Computed values

formula, symmetry, functional, result, observed
rhombohedral Ta11Au2C9, "R3m, No. 160", DFT-r2SCAN, compression modulus 280 GPa, -
orthorhombic WO2 (tungsten dioxide), "Pbcn, No. 60", DFT-r2SCAN, volume 10.9 A^3/atom, WO2 (P21/c): volume = 11.09 Å³/atom (diffraction)